monoclinic HO₂Tb | GGA-PBEsol | mean atomic volume 11 A^3/atom
Mn3Sn (space group Fm-3m) | GGA-PBEsol (remark: not the ground state) | mean atomic volume 14 A^3/atom; vs lab value: Mn3Sn (P63/mmc): volume 15.77 Å³/atom (diffraction)
chalcopyrite-type GeP₂Zn, biaxial ε_∥ = -0.5%, (110) plane | GAM | mean atomic volume 20 A^3/atom; vs lab value: unstrained GeP2Zn (I-42d): volume 20.05 Å³/atom (diffraction)
HLi₂PS₄ (space group P1, #1), uniaxially strained by -2% along [100] | r²SCAN | mean atomic volume 19 A^3/atom